{"formula": "Mg4ZnSSe4", "sg": "P1, triclinic", "case": "uniaxial strain ε = -3% along [001]", "xc": "DFT-PBEsol", "hole eff. mass (directional harmonic avg.) [m_0]": 0.487, "E_strain [meV atom⁻¹]": 3.389, "uniaxial stress σ (positive in tension) [GPa]": -1.385}
{"formula": "InGa2Al2P5", "sg": "C222_1, orthorhombic", "xc": "DFT-PBEsol", "remark": "doubtful: it relaxed to a cell whose proportions differ from the given one's by over 8%", "CBM effective mass [m_0]": 0.35}
{"formula": "SnPb3Se2Te2", "sg": "Cmmm, orthorhombic", "xc": "DFT-PBEsol", "formation energy [eV/atom]": -0.40}
{"formula": "VGe2", "sg": "I4/mmm", "xc": "RPA@r2SCAN", "formation energy [eV/atom]": -0.12}
{"formula": "Fe3GaN", "sg": "Cmcm, orthorhombic", "case": "+0.5% isotropic strain within the (001) plane", "xc": "DFT-PBEsol", "magnetic moment per atom [μB per atom]": 0.88}
{"formula": "MnRhCoSi", "sg": "F-43m, cubic", "case": "-1% isotropic strain within the (001) plane", "xc": "WC", "D(E) averaged from about 0.2 eV below to about 0.2 eV above E_F [states/eV per atom]": 0.290, "Fermi-surface average of v_F [10⁵ m/s]": 5.538, "DOS spin polarization near E_F [%]": 77.82, "maximum local spin moment [μ_B]": 3.212}
{"formula": "FeCuGa2", "sg": "P4/mmm", "xc": "DFT-PBEsol", "orbital magnetic moment μ_L of the most magnetic species [μ_B]": 0.072}
{"formula": "RuPd5", "sg": "C2/m, monoclinic", "case": "uniaxial strain ε = -0.8% along [100]", "xc": "DFT (r2SCAN)", "V/N [Å³ per atom]": 14.6}
{"formula": "SnO", "sg": "I4/m, tetragonal", "case": "+1.2% isotropic strain within the (100) plane", "xc": "r2SCAN+rVV10", "hole eff. mass (directional harmonic avg.) [m_0]": 1.000, "E_strain [meV atom⁻¹]": 0.683, "average in-plane stress (tensile positive) [GPa]": 0.554}
{"formula": "Pb4Sn3Se2Te5", "sg": "R3m, rhombohedral", "case": "-1.5% isotropic strain within the (0001) plane", "xc": "PET-OMat-S (machine-learned potential)", "E_strain [meV atom⁻¹]": 2.647, "average in-plane stress (tensile positive) [GPa]": -0.742}
{"formula": "CuCNSe", "sg": "P63mc", "xc": "TPSSh", "calculated smallest direct gap [eV]": 2.894, "median optical transition energy E_med [eV]": 6.373}
{"formula": "wurtzstannite Cu2HgGeS4", "experiment": "Cu2HgGeS4 (I-42m): volume = 19.84 Å³/atom (diffraction)", "xc": "MACE-MPA-0+D3(BJ) (machine-learned potential)", "V/N [Å³ per atom]": 19.7}
{"formula": "Li2SOH2", "sg": "P1, triclinic", "case": "P1-ordered, unlike-pair fraction 58%", "xc": "MACE-MPA-0 (machine-learned potential)", "transverse acoustic velocity v_T in polycrystalline form [km/s]": 3.069, "elastic Debye temperature θ_D [K]": 445.7}
{"formula": "wurtzite HgS", "xc": "DFT-PBEsol", "remark": "doubtful: the result may have an error that comes from the set-up or the analysis", "Hill-averaged shear modulus G_H [GPa]": 11.54, "isotropic Young's modulus in the Voigt–Reuss–Hill (VRH) scheme [GPa]": 32.52, "elastic constant C11 [GPa]": 73.87, "elastic constant C12 [GPa]": 59.14}
{"formula": "MgSc3Ru6Ni2", "sg": "R3m, rhombohedral", "xc": "SOGGA11", "V/N [Å³ per atom]": 15.8}
{"formula": "MgVF6", "sg": "C2/m, monoclinic", "case": "C2/m-ordered, unlike-pair fraction 100%", "xc": "DFT-PBEsol", "V/N [Å³ per atom]": 13.7}